Computed values

| compound | symmetry | case | theory | remark | result | experiment |
|---|---|---|---|---|---|---|
| Co6PtGe4 | P3m1 | - | PBEsol | - | calculated E_gap 0.00 eV | - |
| ZrRhGa | P-6m2 | - | HSE06 | without LO-TO splitting | top zone-centre optical mode 248 1/cm | - |
| ScNiTiSi2 | C2/m | - | PBEsol | - | volume per atom 14.6 A^3/atom | - |
| GeBr4 | I-42m | at 4.5 GPa | LDA | doubtful | m_h* (harmonic average over directions) 0.685 m_0 | - |
| K2BaPtO4 | I-4m2 | -1% biaxial strain in the (001) plane | r²SCAN | - | calculated E_gap 0.00 eV | - |
| BaGe | P-1 | - | HSE06 | - | DOS within ~0.2 eV of E_F 0.414 states/eV per atom | - |
| BaSrTiSe4 | P2_1/m | - | r²SCAN | - | ΔE_f -1.93 eV atom⁻¹ | - |
| Na4MgSi2Se6 | C2 | -3% uniaxial strain along [100], other dimensions held | B1WC | - | calculated E_gap 3.75 eV | unstrained Na4MgSi2Se6 (monoclinic, C2): band gap 2.85 eV |
| Ti2V2C3 | R3m | +2% biaxial strain in the (0001) plane | HSE06 | - | DOS within ~0.2 eV of E_F 0.154 states/eV per atom | - |
| PbH3BrClF | Pnma | on the lattice of SnH3BrClF | r2SCAN+rVV10 | - | calculated minimum direct band gap 2.961 eV | - |
| rokühnite (H4FeO2Cl2) | - | -1.5% uniaxial strain along [001] | vdW-DF-cx | - | net magnetization 0.44 μB/atom | unstrained H4FeO2Cl2 (C2/m): saturation moment per atom 0.4722 μB (in a saturating field, 4 K, static-field magnetization) |
| YCo3Ni2 | P6/mmm | spins parallel | LDA+SOC | - | net magnetization 0.74 μB/atom | - |
| C28H12F4N4O2S2 | P-1 | at 2 GPa | r2SCAN+D3(BJ) | doubtful: two programs disagree under rVV10 | electron effective mass 1.41 m_0 | - |
| Sr2NiSeO6 | I4/m | on the lattice of Sr2NiTeO6 | PBEsol | - | net magnetization 0.20 μB/atom | - |
| Nb2Co2SiGe | P-4m2 | +1.2% uniaxial strain along [001] | PBEsol | - | volume per atom 14.8 A^3/atom | - |
| TaSnSi6C4Ge4 | Amm2 | - | PBEsol | - | volume per atom 15.8 A^3/atom | - |